YTiSn [P4/nmm]
functional: LDA
remark: doubtful: the average over energy may be far from the value at the Fermi level itself, and can even change the other way
near-Fermi-level density of states (DOS, window half-width ≈ 0.2 eV): 1.098 states/eV per atom

face-centered cubic titanium
functional: optB86b-vdW
near-Fermi-level density of states (DOS, window half-width ≈ 0.2 eV): 1.685 states/eV per atom
⟨v_F⟩: 3.507 10⁵ m/s
free-carrier plasma energy averaged over all directions: 5.959 eV
product of resistivity and electron mean free path, averaged over directions: 5.306 10⁻¹⁶ Ω m²
lab value: Ti (P63/mmc): plasma energy = 2.52 eV (Drude fit by eye to infrared optical constants)